{"compound": "TiO2", "space_group": "P4_2/nmc, No. 137", "system": "on the lattice of HfO2", "method": "DFT (PBEsol)", "calculated band gap [eV]": 1.74, "expt.": "unstrained TiO2 (anatase, I41/amd): band gap = 3.2 eV (bulk value)"}
{"compound": "Se", "space_group": "Pm-3m, No. 221", "system": "+3.6% biaxial strain in the (001) plane, other dimensions held", "method": "PBE+SOC", "DOS near EF (about ±0.2 eV) [states/eV per atom]": 0.593, "mean in-plane stress σ∥ (positive = tensile) [GPa]": 4.454}
{"compound": "ordered Sn0.25Si0.25Ge0.5", "space_group": "P3m1, No. 156", "method": "DFT (PBE)", "electronic density of states at the Fermi level N(EF) [states/eV per atom]": 0.071}
{"compound": "NbRhCo2", "space_group": "P4/mmm, No. 123", "method": "PET-OMat-S (machine-learned potential)", "average volume per atom [Å^3/atom]": 13.1}
{"compound": "GaCuS2", "space_group": "P3m1, No. 156", "method": "DFT (PBEsol)", "remark": "doubtful: the cell is unstable against strain in DFT", "c11 [GPa]": 104.8, "c12 [GPa]": 99.31, "c13 [GPa]": 65.71, "c33 [GPa]": 192.8, "c44 [GPa]": 5.07}
{"compound": "K2SeO", "space_group": "P6_3mc, No. 186", "method": "GW (G₀W₀@PBE)", "calculated band gap [eV]": 3.05}
{"compound": "TaRu2Co3", "space_group": "P3m1, No. 156", "method": "DFT (PBEsol)", "average volume per atom [Å^3/atom]": 12.6}
{"compound": "LiBe2SiGe", "space_group": "P4/nmm, No. 129", "method": "DFT (PBE)", "DOS near EF (about ±0.2 eV) [states/eV per atom]": 0.214}
{"compound": "VMoSe4", "space_group": "P-6m2", "system": "at 6 GPa", "method": "DFT (PBE)", "net spin moment [μB per atom]": 0.13}
{"compound": "YScIn2N4", "space_group": "Fmmm", "system": "-1.5% uniaxial strain along [010]", "method": "DFT (PBE)", "a-axis length [Å]": 6.693, "b lattice parameter [Å]": 9.400, "cell length c [Å]": 13.28, "ρ_calc [g/cm³]": 6.671, "average nearest-neighbour interatomic distance [Å]": 2.313, "minimum first-shell distance around N [Å]": 2.259}
{"compound": "ordered Ta0.5Nb0.5P", "space_group": "C2, No. 5", "system": "+1% biaxial strain in the (010) plane, other dimensions held", "method": "DFT-LDA", "elastic strain energy [meV/atom]": 5.236, "mean in-plane stress σ∥ (positive = tensile) [GPa]": 5.351}
{"compound": "Sn2C3", "space_group": "R-3m, No. 166", "method": "rVV10", "average volume per atom [Å^3/atom]": 15.0}
{"compound": "MgCo6P4", "space_group": "P-6m2, No. 187", "system": "-1% uniaxial strain along [0001]", "method": "DFT-LDA", "DOS near EF (about ±0.4 eV) [states/eV per atom]": 0.583}
{"compound": "Ga2AlAs3", "space_group": "Cm, No. 8", "system": "-0.5% uniaxial strain along [100]", "method": "DFT (PBE)", "a-axis length [Å]": 21.03, "b lattice parameter [Å]": 4.082, "cell length c [Å]": 7.043, "ρ_calc [g/cm³]": 4.551, "average nearest-neighbour interatomic distance [Å]": 2.485, "minimum first-shell distance around As [Å]": 2.477}
{"compound": "Ag3Pt3Si2", "space_group": "Pmmm, No. 47", "system": "on the lattice of Pd3Pt3Si2", "method": "DFT-LDA", "DOS near EF (about ±0.2 eV) [states/eV per atom]": 0.437}
{"compound": "ordered TlIn0.5Ga0.5Se2", "space_group": "I-42m, No. 121", "system": "+4.5% uniaxial strain along [001]", "method": "SevenNet-0 (machine-learned potential)", "average volume per atom [Å^3/atom]": 29.3}
{"compound": "PdS2", "space_group": "Pa-3, No. 205", "system": "on the lattice of PdSe2", "method": "PET-MAD-S 1.6 (machine-learned potential)", "lowest zone-center optical phonon frequency (negative if imaginary) [cm^-1]": 75.29}
{"compound": "SnZn3O4", "space_group": "P3m1, No. 156", "method": "DFT (PBE)", "ρ_calc [g/cm³]": 5.663, "average nearest-neighbour interatomic distance [Å]": 2.036, "a-axis length [Å]": 3.334, "cell length c [Å]": 11.54, "average distance from the Sn site to its 4 nearest neighbors [Å]": 2.353}
{"compound": "FeO", "space_group": "Fm-3m", "system": "+0.5% biaxial strain in the (001) plane", "method": "SevenNet-0 (machine-learned potential)", "average volume per atom [Å^3/atom]": 10.5, "expt.": "unstrained FeO (Fm-3m): volume = 10.12 Å³/atom (298 K, diffraction)"}
{"compound": "wurtzite AlSb", "method": "DFT-LDA", "calculated band gap [eV]": 0.97, "expt.": "AlSb (phase not stated): band gap = 1.6 eV (indirect, conduction minimum at X)"}
{"compound": "RuCu2Co2", "space_group": "I4/mmm, No. 139", "method": "r²SCAN+rVV10", "net spin moment [μB per atom]": 0.67}
{"compound": "LiOH", "space_group": "P4/nmm, No. 129", "system": "-1.6% uniaxial strain along [110]", "method": "PBE+D3(BJ)", "remark": "doubtful", "cell length c [Å]": 4.099, "expt.": "unstrained LiOH (tetragonal, P4/nmm): a = 3.557, c = 4.349 Å"}
{"compound": "Ti2WRu3", "space_group": "Cmmm, No. 65", "method": "DFT (PBE)", "maximum first-shell bond length around titanium [Å]": 2.678}
{"compound": "SiO2", "space_group": "Pna2_1, No. 33", "system": "+1.2% uniaxial strain along [010]", "method": "non-SCC DFTB (tight binding)", "elastic strain energy [meV/atom]": 0.301, "uniaxial tensile stress (negative in compression) [GPa]": 0.570}